Computed values

PET-MAD-S 1.6+D3(BJ) (machine-learned potential) gives Xe [Im-3m] a V/N of 61 Å³/atom. DFT-r2SCAN predicts that monoclinic Hf5MoC6 [C2/m, #12] has a V/N of 12 Å³/atom. MACE-MPA-0+D3(BJ) (machine-learned potential) predicts that orthorhombic Ca3SiO [Imma, #74] (+2% uniaxial strain along [100]) has a V/N of 21 Å³/atom. Experimentally, unstrained Ca3SiO (Pnma) has a volume of 20.98 Å³/atom (diffraction). BEEF-vdW predicts that orthorhombic Al4NAs3 [Pmm2, #25] has a V/N of 20 Å³/atom. DFT-r2SCAN gives triclinic CuZn2P2O8 [P-1, #2] (-2.4% biaxial strain in the (100) plane) a V/N of 11 Å³/atom. DFT-r2SCAN predicts that orthorhombic MnFe5Ni2 [Pmmm, #47] has a V/N of 12 Å³/atom. DFT-PBEsol predicts that orthorhombic Ag2ZnSnS4 (AZTS) [Aem2, #39] has a V/N of 22 Å³/atom. SevenNet-l3i5 (machine-learned potential) predicts that tetragonal SmHfSi [I4/mmm, #139] has a V/N of 24 Å³/atom. DFT-HSE06 gives orthorhombic Ca2MgCo2 [Immm, #71] (remark: doubtful) a V/N of 24 Å³/atom. DFT-PBEsol predicts that Ca5PdCd4 [P4/mmm] has a V/N of 25 Å³/atom. PET-OMat-S (machine-learned potential) gives tetragonal MgIn2Te4 (magnesium indium telluride) [I422, #97] (at 4 GPa) a V/N of 30 Å³/atom. DFT-r2SCAN gives rhombohedral Mg4Ge3Se5Te2 [R3m, #160] a V/N of 23 Å³/atom.